Calculated properties

Within DFT (r2SCAN), Al4U in Imma, no. 74 is found to have a density of 6.04 g/cm³, an energy above competing phases of -2 meV/atom, a cohesive energy of 4.20 eV/atom and a states at Fermi level of 0.33 per eV per atom. Measurements on it find a density of 6 g/cm³ (293 K). Within DFT (r2SCAN), CuLiSi in Cmcm, no. 63 is found to have a density of 4.13 g/cm³, a cohesive energy of 3.58 eV/atom and a states at Fermi level of 0.227 per eV per atom. Al5NiTi3 in Imma, no. 74 was studied in DFT (r2SCAN), where its density equals 4.11 g/cm³, its energy above competing phases equals 16 meV/atom, its cohesive energy equals 4.58 eV/atom and its states at Fermi level equals 0.62 per eV per atom. Li3N in P-3c1, no. 165 was studied in DFT (r2SCAN), where its volume equals 8.4 Å³/atom. In experiments on Li3N (P6/mmm), the volume is 11.36 Å³/atom (diffraction). Within DFT (r2SCAN), MoTiAlO6 in Cmmm, no. 65 is found to have a shear modulus of 130 GPa and a Young's modulus of 333 GPa. Within r2SCAN+rVV10, Ni11Sr4O25 in P-1, no. 2 is found to have a largest atomic moment of 1.46 μB, a magnetisation of 0.00 T and a lead of parallel spins over the best other order of -8 meV per magnetic atom. AlCr3B4 in Pmmm, no. 47 was studied in DFT (r2SCAN) (remark: the magnetic order is undecided), where its largest atomic moment equals 1.53 μB, its magnetisation equals 0.00 T, its size of the spin polarisation at Fermi level equals 0.0 % and its lead of parallel spins over the best other order equals -1 meV per magnetic atom. Pb8MnO in P4/nmm, no. 129 was studied in DFT (r2SCAN), where its largest atomic moment equals 3.89 μB, its magnetisation equals 0.00 T and its size of the spin polarisation at Fermi level equals 0.0 %. Within DFT (PBE), SnTl3F5 in I4cm, no. 108 is found to have a formation energy of -1.89 eV/atom. Within r2SCAN+U, Cr2Cs3Br2Cl7 in Cm, no. 8 is found to have a volume of 30.5 Å³/atom. CrB-type GaLa was studied in DFT (r2SCAN), where its computed band gap equals 0.00 eV. Within DFT (r2SCAN), UHfN2 in R-3m is found to have a formation energy of -1.79 eV/atom. Within r2SCAN+rVV10, BaP3 in C2/m, no. 12 is found to have a density of 3.89 g/cm³, an energy above competing phases of -41 meV/atom and a cohesive energy of 4.07 eV/atom. MgKP in P4/nmm, no. 129 was studied in DFT (r2SCAN), where its computed least direct gap equals 2.35 eV. Within r2SCAN+U, Cr3F8 in Pm is found to have a formation energy of -2.90 eV/atom. MnCuSeI in P3m1, no. 156 was studied in r2SCAN+rVV10, where its formation energy equals -0.53 eV/atom.